Calculations on monoclinic NiPtGe2 [#14] (uniaxial [001] strain of -3.6%) with DFT (r2SCAN) (remark: doubtful) yield an energy relative to the unstrained cell of 10.32 meV/atom.
Calculations on α-WB (-3% biaxial strain parallel to (001), zero out-of-plane strain) with MACE-MPA-0 (machine-learned potential) yield an energy relative to the unstrained cell of 62.16 meV/atom and a mean in-plane stress, positive in tension of -33.50 GPa.
With SevenNet-0 (machine-learned potential), we obtain for MgCuAl4O8 [F-43m] a volume of 10 Å³ per atom.
Calculations on cubic W3Ta [#225] with DFT (PBE) yield a volume of 17 Å³ per atom.
Calculations on SrCaTa2O6 [P4/mmm] with SevenNet-l3i5 (machine-learned potential) yield a volume of 13 Å³ per atom.
With PET-OMat-S (machine-learned potential), we obtain for orthorhombic Nb2CrCN2 [#71] ((001) in-plane biaxial strain of +1.2%) a volume of 11 Å³ per atom.
Calculations on orthorhombic Ge2N2O [#36] ((100) in-plane biaxial strain of -2.4%) with PBE+rVV10L yield a computed band gap of 2.7 eV.
Calculations on a two-dimensional crystal of InBi2SbTe6 (+1% equibiaxial in-plane strain) with DFT (PBE) (remark: doubtful) yield an electron affinity of 4.6 eV.
Calculations on AlInN2 [R-3m] (+2.25% uniaxial strain along [0001], other dimensions held) with DFT-LDA yield a lowest optical phonon at the zone centre (negative if imaginary) of 173.8 cm⁻¹ and a mean electronic relative permittivity of 7.346.
With SevenNet-0 (machine-learned potential), we obtain for MgZnGe2O6 [R3] an elastic constant C44 of 43.14 GPa, a Poisson's ratio (Hill average) of 0.323, a longitudinal speed of sound in a polycrystal of 6.843 km/s, a transverse speed of sound in a polycrystal of 3.501 km/s and an elastic Debye temperature of 538.1 K.
Calculations on InAlO3 [R3m] with HSE06@PBE yield a computed band gap of 3.9 eV.
Calculations on HfZrTi2O8 [C222] (+1% biaxial strain in the (100) plane) with DFT (PBE) yield an energy relative to the unstrained cell of 1.496 meV/atom and a mean in-plane stress, positive in tension of 1.918 GPa.
Calculations on tetragonal KCsNO8I [#119] with DFT-LDA yield a formation energy of -0.5 eV per atom.
Calculations on a two-dimensional crystal of Bi3SbTe6 (+3% equibiaxial in-plane strain) with PBE+D3 yield an electron affinity of 4.7 eV.
Calculations on cubic SnAuAg2 [#216] with MACE-MPA-0 (machine-learned potential) yield an elastic constant C11 of 66.31 GPa, an elastic constant C12 of 76.37 GPa and an elastic constant C44 of 26.54 GPa.
With DFT (PBEsol), we obtain for MgPbS2 [P4/mmm] a formation energy of -0.9 eV per atom.
Calculations on orthorhombic ordered Cd0.25Zn0.75S0.5Te0.5 [#35] with DFT (r2SCAN) yield a lattice constant a of 8.280 Å, a lattice constant b of 8.372 Å, a lattice constant c of 5.834 Å, a density of 5.157 g/cm³ and a mean distance to the nearest neighbour of 2.470 Å.
With DFT (PBEsol), we obtain for Be2Ir4GaAl [R-3m] a volume of 12 Å³ per atom.
With DFT (PBE), we obtain for rhombohedral KH3F4 [#167] (uniaxial [1-100] strain of +3%) a volume of 13 Å³ per atom. As measured, unstrained KH3F4 (R-3c) has a volume of 11.86 Å³/atom (diffraction).
Calculations on orthorhombic CuLa4LiO8 [#65] (uniaxial [100] strain of +0.8%) with DFT-LDA yield a volume of 12 Å³ per atom. In experiments on unstrained CuLa4LiO8 (Cmmm), the volume is 12.96 Å³/atom (diffraction).
With vdW-DF-cx, we obtain for a two-dimensional crystal of PbFI (-0.75% equibiaxial in-plane strain) a lowest optical phonon at the zone centre (negative if imaginary) of 40.92 cm⁻¹.
Calculations on monoclinic ordered Hf0.25Zr0.25Ti0.5Si [#6] ((010) in-plane biaxial strain of +1.5%) with DFT (PBEsol) yield a density of states within about 0.2 eV of the Fermi level of 0.311 states/eV per atom, an energy relative to the unstrained cell of 5.890 meV/atom and a mean in-plane stress, positive in tension of 4.018 GPa.
Calculations on trigonal PtVS2Se2 [#164] with PBE+D3(BJ) yield a magnetic moment of 0.2 μB per atom.
With HSE06@PBE, we obtain for rhombohedral Zr3Si3N8 [#146] a computed band gap of 3.8 eV.